Calculated properties

crystal & space group & system & functional & remark & result & observed \\
\hline
rock-salt NbC & - & +2.25% [111] uniaxial strain & r2SCAN meta-GGA & - & volume per atom 11.4 A^3/atom & unstrained NbC (Fm-3m): volume 11.16 Å³/atom (diffraction) \\
orthorhombic Cd$_4$HgS$_4$Te & #44 & biaxially strained by +1% in the (001) plane & GGA-PBEsol & - & volume per atom 26.7 A^3/atom & - \\
monoclinic Cu$_2$ZnGeSeSTe$_2$ & #8 & lattice parameters set to Cu$_2$ZnSiSeSTe$_2$ values & r2SCAN meta-GGA & - & min. optical phonon freq. at Γ (imag. as negative) 54.55 cm^-1 & - \\
CaNi2P4 & I4/mmm & - & r2SCAN meta-GGA & - & volume per atom 16.3 A^3/atom & - \\
orthorhombic Al$_6$PAs$_5$ & #21 & biaxially strained by +0.75% in the (001) plane & OFR2 & - & volume per atom 22.5 A^3/atom & - \\
monoclinic NaLiAu$_2$F$_8$ & #12 & - & GGA-PBEsol & - & volume per atom 14.4 A^3/atom & - \\
tetragonal Hf$_2$NbAu & #123 & - & TM & - & DOS near E$_F$ (about ±0.2 eV) 0.929 states/eV per atom; ⟨v$_F$⟩ 4.212 10⁵ m/s & - \\
stannite Cu2CdSnS4 & I-42m & at 1.5 GPa & PET-MAD-S 1.6 (machine-learned potential) & - & volume per atom 20.8 A^3/atom & - \\
trigonal Li$_3$YSc$_2$S$_3$Te$_3$ & #157 & biaxially strained by -0.8% in the (10$\bar{1}$0) plane & HSE06 hybrid DFT & - & calculated direct band gap 2.466 eV; strain-induced change in total energy 0.857 meV/atom; ⟨σ$_∥$⟩ (tension positive) -0.701 GPa & - \\
trigonal Ga$_4$NAs$_2$P & #156 & - & HSE06 hybrid DFT & - & DOS near E$_F$ (about ±0.2 eV) 0.044 states/eV per atom & - \\
tetragonal MgSc$_2$Sn & #123 & - & DFT-LDA & - & heat of formation -0.49 eV per atom & - \\
orthorhombic La$_2$ZrNbGe$_2$ & #71 & - & PET-OMat-S (machine-learned potential) & - & volume per atom 24.7 A^3/atom & - \\
Ta2CrRu & Fm-3m & - & r2SCAN meta-GGA & - & heat of formation -0.27 eV per atom & - \\
ScInN2 & P4/nmm & - & GGA-PBEsol & - & electron band mass 0.29 m0 & - \\
orthorhombic TiV$_2$C$_2$ & #71 & - & PBEsol+DMFT & - & highest long-lived on-site d-electron moment in the paramagnetic (PM) phase 0.094 μB; largest unscreened (instantaneous) d-shell local moment 1.753 μB; quasiparticle mass enhancement factor m*/m$_b$ 1.180 & - \\
cubic ScHfIrAg & #216 & lattice parameters set to ScHfIrRh values & GGA-PBEsol & - & ρ(300 K) 33.5 micro-ohm cm & - \\
tetragonal Ta$_5$Mn & #123 & - & HSE06 hybrid DFT & - & min. optical phonon freq. at Γ (imag. as negative) 70.29 cm^-1 & - \\
trigonal NiCu$_3$In$_2$ & #164 & - & PET-OMat-S (machine-learned potential) & without LO-TO splitting & top zone-centre optical mode 189 cm^-1 & - \\
trigonal MgZn$_2$F$_6$ & #162 & at 12 GPa & r2SCAN meta-GGA & - & dilatation ΔV/V -8.928 % & - \\
tetragonal Cs$_3$Ag$_2$I & #123 & - & HSE06 hybrid DFT & - & heat of formation -0.51 eV per atom & - \\
BiSbS2O2 & Cmcm & - & DFT-LDA & - & max. Γ phonon freq. (computed cell) 522.7 cm^-1 & - \\
trigonal Cr$_2$WNi$_9$ & #164 & - & MACE-MPA-0 (machine-learned potential) & - & G$_{VRH}$ 95.43 GPa; E$_{Hill}$ 246.8 GPa; max. Γ phonon freq. (computed cell) 244.6 cm^-1; ΔE$_{mix}$ vs. Pm$\bar{3}$m CrNi$_3$ and Pm$\bar{3}$m WNi$_3$ -29.32 meV/atom; polycrystalline Poisson's ratio ν (Hill average) 0.293; polycrystalline P-wave velocity 5.791 km s⁻¹ & - \\
trigonal NbTa$_3$CN$_3$ & #156 & - & r2SCAN meta-GGA & - & density 13.08 g cm⁻³; mean distance to the closest neighbouring atom 2.217 angstrom; length of lattice vector a 2.966 angstrom; lattice constant c 11.50 angstrom; average distance from the Ta site to its 6 nearest neighbors 2.230 angstrom & - \\
rhombohedral PbGe$_3$ & #160 & - & HISS & - & DOS near E$_F$ (about ±0.2 eV) 0.048 states/eV per atom & - \\